monoclinic N (space group C2/c), at 6 GPa
functional: HSE06+D3(BJ)
calculated band gap: 8.61 eV
measured: N2 (Pa-3): optical gap 8.5 eV (film, 6 K, VUV absorption)

CuCdAlS3 (space group Cm)
functional: DFT-r2SCAN
volume: 20.5 Å³/atom